Simulation summary

tetragonal Sn3Ge3Se5Te (space group P4mm) / PET-OMAD-S (machine-learned potential) / mean atomic volume: 24.9 A^3/atom
monoclinic WAsS5 (space group C2/c) / HSE06 / heat of formation: -0.07 eV/atom
CH4N2S (space group P21212), at 0.5 GPa / M06-SX / theoretical bandgap: 4.48 eV
rhombohedral Sc3Y5Sb6As2 (space group R-3m) / PET-OMAD-S+D3(BJ) (machine-learned potential) / lowest ω_opt(Γ) (< 0 if imaginary): 62.87 cm^-1
orthorhombic Al3Cu3MoNb (space group Pmm2) / vdW-DF-C09 / DOS within ~0.2 eV of E_F: 0.568 states/eV per atom
FeCoPt2Ni2 (space group P-6m2), at 2 GPa / PBEsol / net magnetization: 1.13 μB/atom
orthorhombic PdZr2Si2 (space group Immm), uniaxially strained by +3% along [010] / r²SCAN / maximum distance from Pd to its first-shell neighbors: 2.460 angstrom / avg. transverse strain ε_T: -0.793 %
monoclinic Sn2ZrS4Se2 (space group C2/m), biaxial ε_∥ = +1.5%, (001) plane / PET-MAD-S 1.6+D3(BJ) (machine-learned potential) / strain energy per atom: 4.498 meV per atom / avg. in-plane stress (+ = tension): 1.971 GPa
tetragonal Ni2CdMn (space group I4/mmm), lattice parameters set to MnCdAl2 values / PBEsol (remark: doubtful) / spin-orbit-induced magnetic anisotropy energy (positive for an easy axis): -0.079 meV per atom
tetragonal strontium orthoplumbate (Sr2PbO4) (space group I4/mmm), lattice parameters set to Sr2SnO4 values / HSE06 / theoretical bandgap: 2.74 eV; vs expt.: Sr2PbO4 (Pbam): optical gap = 1.75 eV (roughly, at room temperature, by diffuse reflectance, on a powder)
cubic GaRh2Mn (space group Fm-3m) / AM05 / DOS within ~0.2 eV of E_F: 0.687 states/eV per atom / Fermi-surface average of v_F: 2.195 10⁵ m/s / spin polarisation in the vicinity of the Fermi level: 83.85 % / highest spin magnetic moment among all atomic sites: 3.409 μB
MnPtSe4 (space group C2/m) / rev-vdW-DF2 / mean atomic volume: 20.4 A^3/atom
monoclinic SnCo4Nb8Sb3 (space group Cm), biaxial ε_∥ = -2.4%, (100) plane / r²SCAN+SOC / DOS within ~0.4 eV of E_F: 0.827 states/eV per atom
monoclinic K2CaI4 (space group C2/m) / EV93 / ε_∞ (isotropic average): 3.194 / long-wavelength index of refraction (isotropic average): 1.787
tetragonal InZrSc2 (space group P4/mmm) / PBEsol / DOS within ~0.2 eV of E_F: 0.940 states/eV per atom / Fermi-surface average of v_F: 2.931 10⁵ m/s / arithmetic mean of the Voigt and Reuss shear moduli: 44.09 GPa / modulus of elasticity (Hill average): 111.1 GPa / elastic tensor component C11: 132.1 GPa / elastic tensor component C12: 32.62 GPa
tetragonal AlNaSi (space group P4/nmm), biaxial ε_∥ = +2%, (001) plane / vdW-DF-cx (remark: without LO-TO splitting) / highest-frequency Γ mode without LO–TO splitting: 382 cm^-1